Compound  Space group  Case  Functional  Remark  Largest local magnetic moment (spin contribution) [μB]  experiment
CuAlCr4S8  F-43m, cubic  -  PBE  -  2.898  ordered moment = 2.2 μB (for Cr, 2 K, powder neutron diffraction)
RuFeBr6  -  isolated sheet  HSE06  doubtful  3.993  -
Li4TaFe3O8  P2, monoclinic  -  r²SCAN  -  4.050  -
MnS  Cmc21  +1% uniaxial strain along [001], other dimensions held  vdW-DF-cx  -  4.104  unstrained MnS (α, Fm-3m): ordered moment = 5 μB (for Mn, 4.2 K)